Calculated properties

monoclinic Dy₂CoCrO₆ (space group P2₁/c, monoclinic) was studied in BEEF-vdW (remark: 4f moments left out), where its magnetization M equals 0.00 μ_B/atom.
Within the free ion's multiplets, hexagonal NpCoP (space group P-6m2, hexagonal) is found to have a μ_eff (free f ion, 300 K) of 2.9 μ_B.
Within r2SCAN meta-GGA, tetragonal HfIrPt₂ (space group P4/mmm, tetragonal) is found to have an elastic shear modulus of 134 GPa and a modulus of elasticity in tension of 345 GPa.
Cr2UO6 (space group P-31m) was studied in r2SCAN+U, where its cell volume per atom equals 11.1 Å^3/atom. In the lab, it shows a volume of 11.07 Å³/atom (diffraction).